Computed values

EAM (force field) predicts that Ti4WCu3 (P4/mmm) (remark: without LO-TO splitting) has a highest zone-center phonon of 254 cm⁻¹.
DFT-PBEsol gives AgCu4In (F-43m) (remark: without LO-TO splitting) a highest zone-center phonon of 319 cm⁻¹.
PET-OMat-S (machine-learned potential) predicts that Zr3WN4 (Pmm2) (remark: without LO-TO splitting) has a highest zone-center phonon of 626 cm⁻¹.
DFT-r2SCAN predicts that CdHgSeTe (No. 8) (keeping the MgHgTeSe lattice) (remark: without LO-TO splitting) has a highest zone-center phonon of 187 cm⁻¹.
MACE-MPA-0 (machine-learned potential) gives GeNi5 (No. 65) (remark: without LO-TO splitting) a highest zone-center phonon of 253 cm⁻¹.
DFT-HSE06 predicts that ZrTaNb2Ge2 (P4mm) (remark: without LO-TO splitting) has a highest zone-center phonon of 317 cm⁻¹.
DFT-r2SCAN gives Sc6AlN7 (I4/mmm) (remark: without LO-TO splitting) a highest zone-center phonon of 810 cm⁻¹.
DFT-PBEsol predicts that AlO7ScSi2 (No. 5) (keeping the LuAlSi2O7 lattice) (remark: without LO-TO splitting) has a highest zone-center phonon of 1047 cm⁻¹.
PET-MAD-S 1.6 (machine-learned potential) gives AlC2InTi4 (No. 187) (remark: without LO-TO splitting) a highest zone-center phonon of 621 cm⁻¹.
SevenNet-l3i5 (machine-learned potential) gives CuRhTe4 (No. 10) (-1.6% strain applied along the [100] axis) (remark: without LO-TO splitting) a highest zone-center phonon of 186 cm⁻¹.
DFT (LDA) predicts that NO2 (P-1) (at 8 GPa) (remark: without LO-TO splitting) has a highest zone-center phonon of 1795 cm⁻¹. When NO2 (Im-3) at ambient pressure is measured, the highest zone-centre phonon is 1724 cm⁻¹ (Raman).
PET-OMat-S (machine-learned potential) gives Cu2GeHgS2Te2 (No. 42) (+0.8% biaxial strain parallel to (010)) (remark: without LO-TO splitting) a highest zone-center phonon of 288 cm⁻¹.